{"formula": "delafossite CoPdO2", "xc": "r2SCAN+D3", "C33 [GPa]": 614, "C44 [GPa]": 60.1, "C66 [GPa]": 112}
{"formula": "α-MoO3", "case": "structure relaxed with r2SCAN+rVV10", "lab value": "MoO3 (orthorhombic alpha-MoO3, Pnma): smallest direct gap = 3.2 eV (nanostructure, diffuse reflectance spectroscopy)", "xc": "G0W0@r2SCAN, plus r2SCAN's shift by spin-orbit coupling", "theoretical minimum direct band gap [eV]": 4.61}
{"formula": "YNiAl2", "sg": "#63", "xc": "revPBE", "volume per atom [Å³ per atom]": 18.2}
{"formula": "Si", "lab value": "bulk modulus = 98.8 GPa (300 K)", "xc": "rev-vdW-DF2", "K0 [GPa]": 90}
{"formula": "LiSn2As2", "sg": "#166", "xc": "vdW-DF3-opt2", "volume per atom [Å³ per atom]": 23.5}
{"formula": "VMoO5", "sg": "#85", "xc": "vdW-DF3-opt2", "remark": "in its own antiferromagnetic order", "magnetic moment per atom [μB/atom]": 0.00}
{"formula": "Cr3C2", "sg": "Pnma", "lab value": "bulk modulus = 292 GPa (powder, synchrotron XRD in a diamond anvil cell to 44.5 GPa)", "xc": "RPBE", "K0 [GPa]": 305}
{"formula": "Ba2V4Te3O18", "sg": "C2/c", "xc": "r2SCAN", "a-axis lattice constant [Å]": 19.878, "unit-cell edge length b [Å]": 5.671, "length of lattice vector c [Å]": 14.826, "β [degrees]": 99.14}